Crystal	Symmetry	Case	experimental value	Method	Remark	Result
InAl4P4Sb	R3m	-	-	hybrid DFT (HSE06)	-	calculated largest gap near EF 0.924 eV; calculated E_LUMO − E_HOMO 0.924 eV
Hf3Rh2In3	P31m	neutral antisite Rh on the Hf sublattice, 48-atom cell	-	AM05	-	near-Fermi-level density of states (DOS, window half-width ≈ 0.4 eV) 0.487 states/eV per atom
Pt3PdNi4	P4mm	Cu substituting for Ni (site 2 of 4), 25% Cu	-	DFT-PBEsol	-	lattice parameter along the a axis 2.700 Å; c lattice constant 14.14 Å; mean dopant-site bond length (CN = 12) 2.660 Å; volumetric strain based on volume per atom 0.857 %
V5W4Ru	P4/mmm	(101) surface, 8.9 Å film	-	DFT (r2SCAN)	-	work function φ 3.84 eV
V8Cr	I4/mmm	(101) surface, 8.4 Å film	-	DFT-PBEsol	-	work function φ 3.90 eV
YNbSi	I4/mmm	(001)-oriented surface, 15.5 Å film	-	hybrid DFT (HSE06)	-	work function φ 2.59 eV
ZrNi4Ag	F-43m	neutral Ag vacancy, 24-atom cell, from the pure elements	-	hybrid DFT (HSE06)	doubtful: it includes the strain energy of another functional's geometry	E_form 1.79 eV
MoNiP	P-62m	-	volume 12.24 Å³/atom (diffraction)	DFT (r2SCAN)	-	V/N 12.1 Å³ per atom
PbSnTe2	-	film, in (11-20) orientation,, about 9 Å thick ({110} on the underlying cubic axes)	-	hybrid DFT (HSE06)	-	calculated bandgap 0.95 eV
Cu3Sn	P6_3/mmc	Be dopant on a Sn site, 1 in 6	-	mBEEF	doubtful: it includes the strain energy of another functional's geometry	energy of substitution 0.53 eV
Pt3TeSe5	-	Bi dopant on a Te site in a sheet, 1 in 4	-	r2SCAN+SOC	doubtful: it includes the strain energy of another functional's geometry	energy of substitution 0.94 eV
Au6AgIn2	-	film, in (100) orientation,, about 9 Å thick	-	BEEF-vdW	-	work function φ 4.64 eV